crystal, symmetry, functional, result, experimental value
GdAlO3 perovskite, -, r2SCAN, largest magnetic moment from the spin density integrated over an atomic sphere 6.86 Bohr magnetons; energy difference E_non-AM − EAM between the most stable non-altermagnetic and altermagnetic orders -0.9 meV per magnetic atom, "ordered moment 6.1 μB (for Gd, below 0.83 of the Néel temperature, neutron diffraction)"
monoclinic Ca2FeSbO6, "P2_1/c, no. 14", r2SCAN+U, largest magnetic moment from the spin density integrated over an atomic sphere 4.02 Bohr magnetons; energy difference E_non-AM − EAM between the most stable non-altermagnetic and altermagnetic orders -0.4 meV per magnetic atom, -
monoclinic K2MnP2S6, "P2_1/c, no. 14", r2SCAN+rVV10, largest magnetic moment from the spin density integrated over an atomic sphere 4.38 Bohr magnetons; energy difference E_non-AM − EAM between the most stable non-altermagnetic and altermagnetic orders -7.3 meV per magnetic atom, -
W2CoRh, P4/mmm, r2SCAN, largest magnetic moment from the spin density integrated over an atomic sphere 1.45 Bohr magnetons, -
rhombohedral Y4PSe2, "R-3m, no. 166", r2SCAN+rVV10, largest magnetic moment from the spin density integrated over an atomic sphere 0.23 Bohr magnetons, -
orthorhombic Ba4Mn3O10 (barium manganese oxide), "Cmce, no. 64", r2SCAN+U, largest magnetic moment from the spin density integrated over an atomic sphere 2.55 Bohr magnetons; average spin splitting in the highest 1 eV of occupied states 0.007 eV; average spin splitting in the lowest 1 eV of unoccupied states 0.002 eV; energy difference E_non-AM − EAM between the most stable non-altermagnetic and altermagnetic orders -0.1 meV per magnetic atom, "ordered moment 2.23 μB (orthorhombic, zigzag chains of face-sharing trimers, powder, for Mn, neutron diffraction)"
tetragonal Ti10CrSb5 (titanium chromium antimonide), "I422, no. 97", r2SCAN, largest magnetic moment from the spin density integrated over an atomic sphere 2.60 Bohr magnetons, -
monoclinic intermetallic NiIr, "C2/m, no. 12", r2SCAN, largest magnetic moment from the spin density integrated over an atomic sphere 0.60 Bohr magnetons, -